DFT results

Compound, Symmetry, System, Method, Remark, Result, experiment
Mg5Ni3Mn2O9, P4/mmm, -, DFT (r2SCAN), -, largest atomic magnetic moment 3.95 μB; saturation magnetisation μ_0M_s 0.00 T; magnitude of the spin polarisation of the Fermi-level density of states 0.0 %; magnetic energy difference ΔE = E_other − EFM (lowest-energy other order) -39 meV per magnetic atom, -
MgNiO2, P4/mmm, -, HSE06+D3, -, formation energy per atom -2.24 eV/atom, -
ordered Li4Sn0.5Si0.5, "R3m, rhombohedral", -, derived from the RPA on formation and cohesion (on r²SCAN's orbitals), -, RPA formation energy per Li atom -0.35 eV, -
Th3Se4, "I-43d, cubic", -, DFT (r2SCAN), -, calculated energy band gap 0.00 eV, -
Ba3MnO4, "Fm-3m, cubic", -, DFT (r2SCAN), -, largest atomic magnetic moment 4.88 μB; saturation magnetisation μ_0M_s 0.08 T; magnetic energy difference ΔE = E_other − EFM (lowest-energy other order) -15 meV per magnetic atom, -
NbNCl2, "P21/m, monoclinic", -, r²SCAN+rVV10, -, formation energy per atom -1.35 eV/atom, -
PbBiTe4, "P-3m1, trigonal", start: r²SCAN, G0W0@r²SCAN, -, minimum direct band gap Eg (G0W0 on r2SCAN) 0.79 eV; difference between the direct and fundamental band gaps (G0W0 from r2SCAN) 0.00 eV, -
Sc8Ru3Rh4, Pm-3m, -, DFT (r2SCAN), -, density ρ 6.85 g/cm^3; decomposition energy ΔEd (compound minus competing phases) 28 meV/atom; cohesive energy 5.67 eV/atom; electronic DOS g(EF) 0.38 per eV per atom, -
Li2SrMg(PO4)2, P-3, "gap: HSE06, wavelength: 589, thickness: 500", "r²SCAN with independent particles and HSE06's gap, where absorption reaches 1 per μm", 0.71 eV above the gap, photon energy at which the absorption coefficient reaches 1 μm⁻¹ 8.55 eV, -
RhSn4, "I41/amd, tetragonal", -, DFT (r2SCAN), -, density ρ 7.85 g/cm^3; decomposition energy ΔEd (compound minus competing phases) 99 meV/atom; cohesive energy 3.84 eV/atom; electronic DOS g(EF) 0.50 per eV per atom, -
antiperovskite Sr3SbN, -, -, hybrid DFT (HSE06), -, calculated smallest direct gap 0.95 eV, "optical gap 1.15 eV (at an unstated temperature, by diffuse reflectance, on a powder)"
Ta2IrB2, "Pnnm, orthorhombic", ISPIN = 1, DFT (PBE), -, density ρ 15.90 g/cm^3; cohesive energy 7.94 eV/atom; electronic DOS g(EF) 0.41 per eV per atom, -
CsIO2, "Amm2, orthorhombic", -, r²SCAN+rVV10, -, magnetic moment per atom 0.00 μB/atom, -
D022 titanium trialuminide, "I4/mmm, tetragonal", -, DFT (r2SCAN), -, volume 15.7 Å³/atom, -
CuAuO2, "P21/c, monoclinic", -, DFT (r2SCAN), -, calculated energy band gap 0.00 eV, -
Lu2ThWO8, "I-4, tetragonal", -, DFT (r2SCAN), -, calculated energy band gap 3.30 eV, -